First-principles data

| Formula | Symmetry | Method | G [GPa] | Young's modulus of elasticity [GPa] | experimental value |
|---|---|---|---|---|---|
| CdInSbTe | Pca21 | r2SCAN+rVV10 | 17 | 45 | - |
| Li7NbO6 | P1 | r²SCAN | 63 | 156 | - |
| wurtzite HgTe | P63mc | r2SCAN+rVV10 | 13 | 35 | HgTe (F-43m): shear modulus 14.6 GPa (290 K, Hill average from single-crystal stiffnesses), Young's modulus 39.4 GPa (290 K, Hill average from single-crystal stiffnesses) |
| In4SbS3 | I4/mmm | r2SCAN+rVV10 | 27 | 71 | - |
| Ti3Nb | Fm-3m | PBEsol | 9 | 27 | - |
| Co2Ga3 | P-3m1 | r²SCAN | 76 | 193 | - |
| Sc2VO4 | C2/m | r2SCAN+U | 92 | 227 | - |
| GdMnGe2O7 | Cmme | r2SCAN+U | 72 | 186 | - |
| CoSn-type NiIn | - | r²SCAN | 59 | 152 | - |
| Cd4OSe3 | P-43m | r²SCAN | 14 | 38 | - |
| Sc5SiTe4 | R-3m | r2SCAN+rVV10 | 43 | 108 | - |
| In5As3Se3 | Cm | r2SCAN+rVV10 | 20 | 52 | - |
| Y5Ge2O12 | C2/m | r²SCAN | 75 | 196 | - |
| CsInTe2 | I4/mcm | r²SCAN | 9.7 | 24.4 | - |
| TlCrAsO6 | C2 | r2SCAN+U | 66 | 174 | - |
| Na2CdS2 | P3m1 | r2SCAN+rVV10 | 18 | 46 | - |
| L12 ScPt3 | Pm-3m | r²SCAN | 97 | 254 | - |
| Mo2C | Pbcn | r²SCAN | 156 | 401 | shear modulus 139 GPa (ultrasonic pulse-echo), Young's modulus 351 GPa (ultrasonic pulse-echo) |
| 6H-perovskite Ba3TmRu2O9 | - | r²SCAN | 62 | 162 | - |
| TiMo4 | R-3m | r²SCAN | 99 | 261 | - |
| Bi4InSe7 | R-3m | r2SCAN+rVV10 | 19 | 48 | - |
| ordered AlAs0.5P0.5 | R3m | r²SCAN | 48 | 121 | - |
| CaCu2O2 | I41/amd | r2SCAN+U+rVV10 | 35 | 95 | - |
| Y3AlO | Pm-3m | r²SCAN | 54 | 136 | - |